Calculated properties

When B<sub>6</sub>O<sub>12</sub>RbTa (space group P2<sub>1</sub>3, No. 198) is calculated with r2SCAN+rVV10, the calculated bandgap is 5.22 eV.
We ran HSE06 on NaInBr2 (space group Cmcm) and found that its calculated bandgap is 1.31 eV.
When CsCuS (space group Cmcm, No. 63) is calculated with HSE06, the calculated bandgap is 2.77 eV.
In the lab, NaTaO3 (perovskite) shows a band gap of 4.0 eV (approximate value). We ran r2SCAN on NaTaO3 (space group R3m) and found that its calculated bandgap is 2.91 eV.
Experiment gives PtBi2 (P31m) a band gap of 0 eV (trigonal layered, metallic, no gap). When PtBi2 (space group P31m) is calculated with r2SCAN+rVV10, the calculated bandgap is 0.00 eV.
We ran HSE06 on TbAs (space group Fm-3m) (remark: 4f levels left out) and found that its calculated bandgap is 0.00 eV.
We ran DD-RSH-CAM with spin-orbit coupling on KAg3S2 (space group P-3m1) and found that its calculated bandgap is 3.77 eV.
When PdS (P42/m) is measured, the band gap is 1.6 eV. When PdS (palladium(II) sulfide) (space group P4<sub>2</sub>/mmc, No. 131) is calculated with HSE06, the calculated bandgap is 0.97 eV.
We ran HSE06 on Au<sub>2</sub>MgS<sub>4</sub>Sn (space group I-42m, No. 121) and found that its calculated bandgap is 0.57 eV.
We ran DD-r2SCANH with spin-orbit coupling on AcCl<sub>3</sub> (actinium trichloride) (space group P6<sub>3</sub>/m, No. 176) and found that its calculated bandgap is 7.77 eV.
Measurements on Na2Nb4O11 (C2/c) find a band gap of 3.6 eV (powder). When Na<sub>2</sub>Nb<sub>4</sub>O<sub>11</sub> (space group P1, No. 1) is calculated with r2SCAN, the calculated bandgap is 2.51 eV.
When CdNa<sub>2</sub>S<sub>4</sub>Sn (space group I-42m, No. 121) is calculated with HSE06, the calculated bandgap is 2.63 eV.